With rev-vdW-DF2, we obtain for TiCd in P4/nmm (+3% biaxial strain in the (001) plane) a volume of 19.1 Å³ per atom. Measurements on unstrained TiCd (P4/nmm) find a volume of 18.88 Å³/atom (diffraction). Calculations on ordered Sn0.25Si0.75 in P-4m2, tetragonal (-1.6% uniaxial strain along [100]) with GFN1-xTB (tight binding) yield a volume of 23.9 Å³ per atom. Calculations on cubic magnesium silicide (-1.6% uniaxial strain along [111]) with PBEsol yield a volume of 20.9 Å³ per atom. In the lab, unstrained Mg2Si (Fm-3m) shows a volume of 21.34 Å³/atom (diffraction). With PET-MAD-S 1.6 (machine-learned potential), we obtain for cubic Laves phase YRh2 a volume of 17.7 Å³ per atom. In experiments on it, the volume is 17.49 Å³/atom (diffraction). Calculations on gold diantimonide (AuSb2) in Pa-3, cubic (at 4 GPa) with PBE yield a volume of 24.8 Å³ per atom. As measured, AuSb2 (Pa-3) at ambient pressure has a volume of 24.60 Å³/atom (diffraction). Calculations on rock-salt lead selenide (+2.25% biaxial strain in the (001) plane) with PBE yield a volume of 31.5 Å³ per atom. When unstrained PbSe (Fm-3m) is measured, the volume is 28.67 Å³/atom (298 K, diffraction). With PBEsol, we obtain for Mg3TiB8 in P6/mmm, hexagonal a volume of 9.1 Å³ per atom. With r2SCAN, we obtain for TaAgCuAl in P4mm, tetragonal a volume of 15.2 Å³ per atom. Calculations on chalcopyrite lithium gallium telluride (at 2 GPa) with LDA yield a volume of 26.7 Å³ per atom. Calculations on ordered In0.5Ga0.5N in R-3m, rhombohedral (-2% biaxial strain in the (0001) plane) with PBEsol yield a volume of 10.7 Å³ per atom. With r2SCAN, we obtain for BaCu2Se2 in I4/mmm, tetragonal a volume of 21.5 Å³ per atom. Experiment gives it a volume of 21.52 Å³/atom (diffraction). Calculations on NaInSe2 in R-3m with PBE yield a volume of 24.9 Å³ per atom. In the lab, it shows a volume of 23.79 Å³/atom (diffraction).